Computed values

| Compound | Space group | Method | Result | measured |
|---|---|---|---|---|
| monoclinic Cs₂MgH₄ | C2/m | r²SCAN | volume 23.7 Å³ per atom | Cs2MgH4 (Pnma): volume 23.59 Å³/atom (diffraction) |
| monoclinic Cs₂Sn₂O₃ | C2/c | HSE06 | calculated least direct gap 1.70 eV | - |
| rhombohedral Li₂ZnTeSe | R3m | PBEsol's harmonic phonons, and in part a learned potential's expansion of a structure that it relaxed and DFT didn't | zero-point shift of the gap -116 meV; shift of the gap at 300 K from the static crystal's -256 meV; change of the gap with temperature near 300 K -0.638 meV/K | - |
| orthorhombic SiHBr | Pmmn | HSE06 | calculated least direct gap 3.34 eV | - |